Computed values

When unstrained Ag (Fm-3m) is measured, the plasma energy is 9.12 eV (Drude model), the plasma energy is 9.2 eV (optical constants) and the plasma energy is 9.17 eV (Drude fit to measured dielectric function). GGA-PBEsol predicts that 2H-metallic silver (+1% equibiaxial strain in (0001), other strain components zero) has an electronic DOS in a window of about ±0.2 eV centered on the Fermi energy of 0.292 states/eV per atom, an average band velocity magnitude at EF of 12.84 10⁵ m/s, a directionally averaged bare plasma frequency of 8.954 eV, a Drude ħω_p (ab-plane component) of 8.925 eV, an intraband plasma energy for polarisation parallel to the c axis of 9.010 eV and a directionally averaged resistivity–mean free path product of 8.315 10⁻¹⁶ Ω m².

GGA-PBE predicts that Ag1 Cu1 Ge2 (P3̄m1) (constrained to the AgCuSn₂ lattice) has an electronic DOS in a window of about ±0.2 eV centered on the Fermi energy of 0.390 states/eV per atom and an average band velocity magnitude at EF of 8.072 10⁵ m/s.

PBE+SOC gives fluorite-type PtGa2 (Fm-3m) (+3.38% shear strain between [110] and [001]) an electronic DOS in a window of about ±0.2 eV centered on the Fermi energy of 0.380 states/eV per atom and an average band velocity magnitude at EF of 9.984 10⁵ m/s.

RPBE predicts that β-lithium aluminide (pressure: 20 GPa) (remark: doubtful) has an electronic DOS in a window of about ±0.2 eV centered on the Fermi energy of 0.149 states/eV per atom.

r2SCAN+rVV10 predicts that Al3N2As (P3m1) has an electronic DOS in a window of about ±0.2 eV centered on the Fermi energy of 0.191 states/eV per atom, a directionally averaged bare plasma frequency of 4.364 eV, a Drude ħω_p (ab-plane component) of 4.692 eV, an intraband plasma energy for polarisation parallel to the c axis of 3.620 eV, a directionally averaged resistivity–mean free path product of 18.97 10⁻¹⁶ Ω m² and a ρλ figure of merit for basal-plane transport of 17.03 10⁻¹⁶ Ω m².

DFT-LDA predicts that La1 Ru1 Si3 (I4mm) has an electronic DOS in a window of about ±0.2 eV centered on the Fermi energy of 0.359 states/eV per atom.

Experimentally, In (I4/mmm) at ambient pressure has a plasma energy of 10.9 eV (unrestricted Drude plus two-Lorentz fit). r²SCAN predicts that In (I4/mmm) (at 1 GPa) has an electronic DOS in a window of about ±0.2 eV centered on the Fermi energy of 0.414 states/eV per atom, an average band velocity magnitude at EF of 15.93 10⁵ m/s, a directionally averaged bare plasma frequency of 10.99 eV, a Drude ħω_p (ab-plane component) of 11.17 eV, an intraband plasma energy for polarisation parallel to the c axis of 10.63 eV and a directionally averaged resistivity–mean free path product of 7.001 10⁻¹⁶ Ω m².

DFT-LDA predicts that Lu1 Pd3 (Pm3̄m) has an electronic DOS in a window of about ±0.2 eV centered on the Fermi energy of 0.630 states/eV per atom and an average band velocity magnitude at EF of 3.926 10⁵ m/s.

r²SCAN predicts that γ-TiAl (P4/mmm) (at 4 GPa) has an electronic DOS in a window of about ±0.2 eV centered on the Fermi energy of 0.781 states/eV per atom, an average band velocity magnitude at EF of 4.151 10⁵ m/s, a directionally averaged bare plasma frequency of 5.095 eV, a Drude ħω_p (ab-plane component) of 5.279 eV, an intraband plasma energy for polarisation parallel to the c axis of 4.705 eV and a directionally averaged resistivity–mean free path product of 8.914 10⁻¹⁶ Ω m².

GGA-PBEsol predicts that Ag2 Ga1 In1 (P4/mmm) has an electronic DOS in a window of about ±0.2 eV centered on the Fermi energy of 0.331 states/eV per atom, a c11 of 108.3 GPa, a c12 of 70.56 GPa, a c13 of 67.15 GPa, a c33 of 111.6 GPa and a c44 of -3.46 GPa.

GGA-PBEsol gives Hf1 Ni2 (Fd3̄m) (constrained to the HfW₂ lattice) (remark: doubtful) an electronic DOS in a window of about ±0.2 eV centered on the Fermi energy of 0.733 states/eV per atom.

GGA-PBEsol predicts that Li2CuGe (F-43m) has an electronic DOS in a window of about ±0.2 eV centered on the Fermi energy of 0.257 states/eV per atom, an average band velocity magnitude at EF of 9.414 10⁵ m/s, a Hill-averaged shear modulus GH of 47.21 GPa, a Hill-averaged Young's modulus of 115.0 GPa, a c11 of 99.71 GPa and a c12 of 51.91 GPa.

GGA-PBEsol predicts that Ag1 Au1 In1 Pd1 (P3m1) has an electronic DOS in a window of about ±0.2 eV centered on the Fermi energy of 0.302 states/eV per atom, an average band velocity magnitude at EF of 8.672 10⁵ m/s, a c11 of 97.44 GPa, a c12 of 108.2 GPa, a c13 of 82.34 GPa and a c33 of 194.6 GPa.

AM05 gives CaAl2Ga2 (P-3m1) an electronic DOS in a window of about ±0.2 eV centered on the Fermi energy of 0.471 states/eV per atom.

GGA-PBEsol gives Ag1 La1 (Pm3̄m) an electronic DOS in a window of about ±0.2 eV centered on the Fermi energy of 1.065 states/eV per atom, an average band velocity magnitude at EF of 4.676 10⁵ m/s, a directionally averaged bare plasma frequency of 5.204 eV and a directionally averaged resistivity–mean free path product of 10.17 10⁻¹⁶ Ω m².

GGA-PBEsol gives C2 Hf1 Ti1 (I4₁/amd) (constrained to the TiTaC₂ lattice) an electronic DOS in a window of about ±0.2 eV centered on the Fermi energy of 0.140 states/eV per atom.